crystal & symmetry & case & theory & remark & volume [Å³/atom] & expt. \\
\hline
ZnSe & - & (001) plane strained biaxially by -2% & PET-OMat-S+D3(BJ) (machine-learned potential) & - & 22.3 & unstrained ZnSe (F-43m): volume 22.55 Å³/atom (diffraction) \\
GeBiSbS4 & I-4m2 & - & MACE-MPA-0 (machine-learned potential) & - & 24.5 & - \\
AsSbSTe2 & R3m, no. 160 & - & DFT (PBEsol) & - & 26.1 & - \\
Cd2OS & P3m1, no. 156 & (0001) plane strained biaxially by +3.6% & rev-vdW-DF2 & - & 21.8 & - \\
CuS & P4_2/mmc, no. 131 & -3% [110] uniaxial strain & PBE+D4 & - & 17.7 & unstrained CuS (P63/mmc): volume 17.01 Å³/atom (diffraction) \\
MgAgCsSe2 & P-4m2, no. 115 & - & DFT (LDA) & - & 29.1 & - \\
bronze-phase TiO2 & - & - & rigid-ion Morse (force field) & doubtful: it relaxed to a cell whose proportions differ from the given one's by over 8% & 12.3 & TiO2 (P42/mnm): volume 10.39 Å³/atom (diffraction) \\
AlInYN3 & Imm2, no. 44 & under 4 GPa pressure & DFT (r2SCAN) & - & 11.7 & - \\
cubic TiPbO3 & Pm-3m, no. 221 & under 8 GPa pressure & DFT (PBEsol) & - & 11.6 & TiPbO3 (P4mm) at ambient pressure: volume 12.68 Å³/atom (298 K, diffraction) \\
24R-SiC & R3m & at 16 GPa & PET-OMat-S+D3(BJ) (machine-learned potential) & - & 9.6 & SiC (24-layer polytype, R3m) at ambient pressure: volume 10.37 Å³/atom (diffraction) \\
Zn3Cd & Pmm2, no. 25 & +1.6% [010] uniaxial strain & MACE-MPA-0 (machine-learned potential) & - & 17.0 & - \\
GaInNAs & R3m, no. 160 & (11-20) plane strained biaxially by +2% & DFT (LDA) & - & 18.4 & - \\
orthorhombic Cu3LaBa2O7 & - & (001) plane strained biaxially by +1% & PET-MAD-S 1.6 (machine-learned potential) & - & 13.9 & - \\
LiNiLa & P-62m, no. 189 & -1.2% [0001] uniaxial strain & DFT (PBE) & - & 20.7 & - \\
Ti2SnPb3O9 & Cmmm, no. 65 & under 3 GPa pressure & DFT (r2SCAN) & - & 12.5 & - \\
M'-type TaLuO4 & - & - & WC & - & 11.7 & volume 11.92 Å³/atom (diffraction) \\
RuSc2LaO6 & R3, no. 146 & - & DFT (PBEsol) & - & 12.4 & - \\
LiAlF4 & R-3m & at 2.5 GPa & AM05 & - & 9.4 & - \\
FeAuKF5 & Imma, no. 74 & - & PBE+U & - & 17.5 & - \\
tetragonal LaOF & - & - & DFT (r2SCAN) & - & 15.9 & volume 16.32 Å³/atom (diffraction) \\
AlIn4Sb5 & R3m, no. 160 & - & SevenNet-l3i5 (machine-learned potential) & - & 35.3 & - \\
GaAg3O3 & R32, no. 155 & - & DFT (PBEsol) & - & 14.4 & - \\
Re2TiTa & P2/m, no. 10 & (001) plane strained biaxially by -1% & DFT (PBE) & - & 15.7 & - \\
Ni2CoCu & F-43m, no. 216 & - & PET-OMat-S (machine-learned potential) & - & 11.1 & - \\